1. trigonal PtCdAl2(10-10) surface (P-3m1), 10.7 Å thick layer: DFT-PBEsol surface energy 1.00 J/m2
2. Ga2AlPSb2 (P3m1), neutral Al vacancy, 24-atom cell, from the pure elements: DFT-PBE formation energy 2.40 eV
3. monoclinic SnSSe (C2), substitutional Al on the Sn site (AlSn) (next to 2 S and 4 Se), substituted fraction x = 1/8: DFT-r2SCAN lattice constant a 12.94 Å, lattice constant b 7.566 Å, lattice constant c 7.382 Å, mean distance from the doped site to its 6 nearest neighbours 2.549 Å, change in volume per atom -2.862 %
4. rhombohedral ordered Hf0.5Zr0.5(10-10) surface (R-3m), 6.3 Å thick layer: DFT-PBEsol density of states within about 0.2 eV of the Fermi level 1.257 states/eV per atom
5. α-quartz SiO2 (P3221): SevenNet-0 (machine-learned potential) volume 13.4 Å³/atom; vs experiment: volume = 12.57 Å³/atom (diffraction)
6. Ga3As2Sb (P3m1), neutral Ga vacancy (site 2 of 6), 36-atom cell, from the pure elements: DFT-PBE formation energy 2.87 eV
7. hexagonal Zr2RuC (P6_3/mmc), neutral Ru interstitial (Ru_i), 32-atom supercell, elemental reference states: DFT-PBEsol (remark: doubtful: the cell's symmetry or starting geometry may have kept it from a lower structure) formation energy 1.10 eV
8. rhombohedral ordered Mg0.25Zn0.75O(11-20) surface (R3m), 6.4 Å thick layer: DFT-PBEsol ionization energy 5.75 eV
9. TiSTe (P3m1): DFT-r2SCAN mean Fermi velocity 2.616 10⁵ m/s
10. Ti3Se4Te2 (P-3m1): r2SCAN+D3(BJ)-ATM density of states within about 0.4 eV of the Fermi level 0.355 states/eV per atom
11. orthorhombic HfVO4(010) surface (Cmmm), 13.2 Å thick layer: HSEsol net magnetic moment 0.17 μB/atom
12. tetragonal Sc2CdS4 (I4_1/amd), substitutional Zn on the Cd site (ZnCd), substituted fraction x = 1/4: HSE03 calculated widest gap near the Fermi level 1.638 eV, calculated gap between filled and empty levels 1.638 eV; vs experiment: undoped Sc2CdS4 (spinel, Fd-3m): band gap = 2.3 eV